First-principles data

orthorhombic lutetium tantalate (Cmc2₁), +3% strain along [001], no Poisson relaxation / r²SCAN / directional harmonic mean hole mass ⟨1/mh*⟩⁻¹ 2.083 m_0 / energy relative to the unstrained structure 8.305 meV/atom / applied uniaxial stress (σ > 0 for tension) 6.936 GPa
triclinic C₆H₇FO₃ (P1), at 2 GPa / HSE06+D3 / length of lattice vector a 4.978 Å / lattice parameter b 5.058 Å / lattice parameter c 5.890 Å / crystallographic density Dx 1.899 g/cm3 / nearest-neighbor distance averaged over all atoms 1.162 Å / minimum distance from C to its nearest neighbors 1.083 Å; vs experimental value: C6H7FO3 (P1): a = 5.172, b = 5.281, c = 6.082 Å (150 K, X-ray diffraction, on the paper's own axes)
tetragonal Nb₈Tl (I4/mmm) / GGA-PBEsol / density of states N(E) averaged over approximately EF ± 0.2 eV 1.026 states/eV per atom / modulus of rigidity (Hill average) 39.56 GPa / aggregate Young's modulus Y (VRH) 110.2 GPa / c11 204.0 GPa / c12 172.7 GPa / c13 132.3 GPa
HfScRu (Pmmm) / TPSS (remark: doubtful: it includes the strain energy of another functional's geometry) / ΔHf -0.43 eV per atom
černýite (copper cadmium tin sulfide) / SCAN0 / calculated Eg^dir 2.021 eV; vs experimental value: band gap = 1.38 eV (tetragonal)
monoclinic SrMg₄O₅ (C2/m), biaxially strained by +4.5% in the (001) plane / PET-OMat-S (machine-learned potential) / energy relative to the unstrained structure 24.89 meV/atom / avg. in-plane stress (+ = tension) 7.096 GPa
tetragonal YAlO₂S (P4mm), biaxially strained by -3.6% in the (001) plane / r²SCAN / volume 13.9 A^3/atom
Hg2ZnSb2 (P3m1), +1% biaxial strain in the (0001) plane / TM / volume 25.1 A^3/atom